Task: estimate the optB86b-vdW result for body-centered cubic niobium metal.
Answer: bulk modulus 183 GPa
Experiment gives it a bulk modulus of 170 GPa.

Q: What does DFT-r2SCAN give for cubic zirconium oxide in Fm-3m?
A: The bulk modulus is 257 GPa.
Experiment gives ZrO2 (cubic, Fm-3m) a bulk modulus of 239 GPa (film, nanostructure, nanocrystalline, 5-10 nm grains, stabilizer-free, derived from indentation, nanoindentation).

Q: What does DFT-PBEsol give for CdBe$_{4}$SSe$_{4}$ in Imm2?
A: The bulk modulus is 75 GPa.

Task: estimate the DFT-PBEsol result for In$_{2}$CO in P-6m2.
Answer: bulk modulus 121 GPa

Task: estimate the PET-OMat-S (machine-learned potential) result for CoPt$_{2}$Ni in Cmmm.
Answer: bulk modulus 182 GPa

Task: estimate the DFT-PBE result for AlInO3 in R-3c.
Answer: bulk modulus 180 GPa

Q: What does SevenNet-l3i5 (machine-learned potential) give for Hf$_{7}$NbC$_{4}$ in R3m?
A: The bulk modulus is 137 GPa.

Task: estimate the PET-OMat-S (machine-learned potential) result for Cd5S4Se in I4/mmm.
Answer: bulk modulus 69 GPa

Task: estimate the DFT-r2SCAN result for half-Heusler YPdBi in F-43m.
Answer: bulk modulus 87 GPa

Task: estimate the MACE-MPA-0 (machine-learned potential) result for CoNi$_{2}$Cu in R3m.
Answer: bulk modulus 188 GPa

Q: What does DFT (LDA) give for niobium disulphide (NbS$_{2}$) in P-3m1?
A: The bulk modulus is 57 GPa.
When NbS2 (phase not stated) is measured, the bulk modulus is 57 GPa.

Task: estimate the rigid-ion Morse (force field) result for CrFeO$_{3}$ in R3c.
Answer: bulk modulus 233 GPa